{"compound": "CoSn2", "space_group": "I4/mcm", "system": "+3% biaxial strain in the (001) plane", "method": "DFT-PBE", "atomic volume [Å^3/atom]": 19.4, "lab value": "unstrained CoSn2 (I4/mcm): volume 18.42 Å³/atom (diffraction)"}
{"compound": "NbAl2", "space_group": "Fm-3m", "method": "DFT-PBE", "atomic volume [Å^3/atom]": 20.3}
{"compound": "hexagonal diamond elemental silicon", "space_group": "P6₃/mmc", "method": "DFT-PBE", "atomic volume [Å^3/atom]": 20.4, "lab value": "Si (Fd-3m): volume 20.02 Å³/atom (300 K, diffraction)"}
{"compound": "Ni2S3O9", "space_group": "P63/m", "method": "PBE+U", "atomic volume [Å^3/atom]": 14.3}
{"compound": "SrHf₇", "space_group": "Pmm2", "system": "biaxially strained by +2.25% in the (001) plane", "method": "DFT-PBEsol", "atomic volume [Å^3/atom]": 23.8}
{"compound": "NiAg₃", "space_group": "P4/mmm", "system": "-0.5% uniaxial deformation along [110]", "method": "DFT-PBEsol", "atomic volume [Å^3/atom]": 15.0}
{"compound": "Ag₂CuSn", "space_group": "P2₁/m", "system": "+0.5% uniaxial deformation along [001]", "method": "PET-OMat-S (machine-learned potential)", "atomic volume [Å^3/atom]": 17.9}
{"compound": "hexagonal GST225", "space_group": "P3̄m1", "system": "under an applied pressure of 4.5 GPa", "method": "DFT (LDA)", "atomic volume [Å^3/atom]": 26.1}
{"compound": "cubic perovskite caesium magnesium fluoride", "method": "TPSS", "atomic volume [Å^3/atom]": 14.9}
{"compound": "ordered Ba₀.₅Ca₀.₅O", "space_group": "P4/mmm", "method": "DFT-PBE", "atomic volume [Å^3/atom]": 18.7}
{"compound": "Li₂PdI₆", "space_group": "I4/mmm", "system": "under an applied pressure of 0.5 GPa", "method": "MACE-MPA-0 (machine-learned potential)", "remark": "doubtful: it relaxed to a cell whose proportions differ from the given one's by over 8%", "atomic volume [Å^3/atom]": 34.8}
{"compound": "HfZr3C4", "space_group": "Pm-3m", "system": "+1% uniaxial strain along [111]", "method": "DFT-PBEsol", "atomic volume [Å^3/atom]": 12.7}
{"compound": "CsLiZnF₄", "space_group": "P4/mmm", "system": "under an applied pressure of 2 GPa", "method": "DFT-PBE", "atomic volume [Å^3/atom]": 16.3}
{"compound": "spinel magnesium thioaluminate", "system": "biaxially strained by +0.5% in the (001) plane", "method": "DFT-PBEsol", "atomic volume [Å^3/atom]": 18.8, "lab value": "unstrained MgAl2S4 (Pnma): volume 19.10 Å³/atom (diffraction)"}
{"compound": "Cr2FeRuN", "space_group": "P4/mmm", "system": "at 1.5 GPa", "method": "DFT-r2SCAN", "atomic volume [Å^3/atom]": 10.5}
{"compound": "Ta₅NbP₆", "space_group": "P6̄", "method": "BLYP", "atomic volume [Å^3/atom]": 19.2}
{"compound": "Hf₃CN₂", "space_group": "C2/m", "system": "biaxially strained by -3% in the (001) plane", "method": "DFT-PBEsol", "atomic volume [Å^3/atom]": 11.1}
{"compound": "ordered AlSe₀.₅S₀.₅", "space_group": "R3m", "method": "PBE+D3", "atomic volume [Å^3/atom]": 23.4}
{"compound": "LuGaAlN₃", "space_group": "Imm2", "method": "r²SCAN+rVV10", "atomic volume [Å^3/atom]": 10.4}
{"compound": "ordered Sc₀.₅In₀.₅N", "space_group": "R3̄m", "method": "DFT-PBE", "atomic volume [Å^3/atom]": 12.2}
{"compound": "ordered NiP₀.₅As₀.₅", "space_group": "C2/m", "system": "biaxially strained by +0.8% in the (100) plane", "method": "DFT-PBEsol", "atomic volume [Å^3/atom]": 13.1}
{"compound": "PbO", "space_group": "P4/nmm", "method": "r²SCAN+rVV10", "atomic volume [Å^3/atom]": 18.4, "lab value": "volume 19.68 Å³/atom (77 K, diffraction)"}
{"compound": "Al2NP", "space_group": "R3m", "system": "-1% uniaxial strain along [1-100]", "method": "MACE-MPA-0 (machine-learned potential)", "atomic volume [Å^3/atom]": 15.1}
{"compound": "ordered Ta₀.₂Nb₀.₈N", "space_group": "R3̄m", "system": "under an applied pressure of 4 GPa", "method": "r²SCAN+rVV10", "atomic volume [Å^3/atom]": 10.8}
{"compound": "ordered Cd₀.₅Hg₀.₂₅Zn₀.₂₅S", "space_group": "P3m1", "system": "ordering with P3m1 symmetry, 20% of pairs unlike", "method": "DFT-PBEsol", "atomic volume [Å^3/atom]": 23.5}
{"compound": "ordered Ba₀.₅Ca₀.₅TiO₃", "space_group": "P4/mmm", "system": "+1.5% uniaxial deformation along [100]", "method": "DFT-PBEsol", "atomic volume [Å^3/atom]": 12.1}
{"compound": "fluorite-type nickel disilicide", "system": "under an applied pressure of 4.5 GPa", "method": "RPBE", "atomic volume [Å^3/atom]": 13.3, "lab value": "NiSi2 (Fm-3m) at ambient pressure: volume 13.17 Å³/atom (diffraction)"}
{"compound": "TaNbVN₃", "space_group": "P6̄m2", "system": "ordering with P6̄m2 symmetry, 0% of pairs unlike", "method": "PET-MAD-S 1.6 (machine-learned potential)", "atomic volume [Å^3/atom]": 10.1}
{"compound": "ordered Ga₀.₅Al₀.₅P", "space_group": "P3m1", "method": "GFN1-xTB (tight binding)", "atomic volume [Å^3/atom]": 21.9}
{"compound": "Co₂NiSi₆", "space_group": "P3̄m1", "method": "MACE-MPA-0 (machine-learned potential)", "atomic volume [Å^3/atom]": 13.1}
{"compound": "ordered Ga₀.₅Al₁.₅O₃", "space_group": "R3", "method": "MACE-MPA-0+D3(BJ) (machine-learned potential)", "atomic volume [Å^3/atom]": 8.9}
{"compound": "cubic strontium difluoride", "system": "biaxially strained by +0.8% in the (110) plane", "method": "DFT-PBEsol", "atomic volume [Å^3/atom]": 16.1, "lab value": "unstrained SrF2 (Fm-3m): volume 16.26 Å³/atom (diffraction)"}